DFT results

According to GGA-PBE, Hf2Ni2Sn (space group P4/mbm) (+2.25% uniaxial strain along [100]) has a cell volume per atom of 17.1 Å³ per atom.

According to GGA-PBE, SnGeSi14 (space group P-42m, No. 111) has a cell volume per atom of 21.4 Å³ per atom.

At the SevenNet-0 (machine-learned potential) level, ZrW2MoN4 (space group P2/m, No. 10) (+0.8% uniaxial strain along [100]) shows a cell volume per atom of 10.6 Å³ per atom.

At the r²SCAN level, LaFe2Si2 (space group I4/mmm, No. 139) shows a cell volume per atom of 16.2 Å³ per atom.

At the PBE+rVV10L level, ScAlN2 (space group P3m1, No. 156) shows a cell volume per atom of 12.5 Å³ per atom.

At the PET-OMat-S (machine-learned potential) level, Sr2Ag2CTe (space group P-6m2, No. 187) shows a cell volume per atom of 25.5 Å³ per atom.

According to GFN1-xTB (tight binding), HfTi3N4 (space group C2/m, No. 12) (+4.5% biaxial strain in the (001) plane) has a cell volume per atom of 9.9 Å³ per atom.

According to PET-OMAD-S+D3(BJ) (machine-learned potential), In4PSb3 (space group Cm, No. 8) (+1.6% biaxial strain in the (010) plane) has a cell volume per atom of 31.5 Å³ per atom.

At the GGA-PBEsol level, HfZr3O8 (space group Pm, No. 6) (-1.2% biaxial strain in the (001) plane) shows a cell volume per atom of 11.5 Å³ per atom.

At the MACE-MPA-0 (machine-learned potential) level, MgS (space group P63mc, No. 186) shows a cell volume per atom of 23.2 Å³ per atom. In experiments on MgS (Fm-3m), the volume is 17.61 Å³/atom (diffraction).

According to WC, BAl2N3 (space group P3m1, No. 156) (at 3 GPa) has a cell volume per atom of 8.9 Å³ per atom.

According to PET-OMAD-S (machine-learned potential), AlGeSiO6 (space group P2, No. 3) (-1.6% biaxial strain in the (001) plane) has a cell volume per atom of 15.9 Å³ per atom.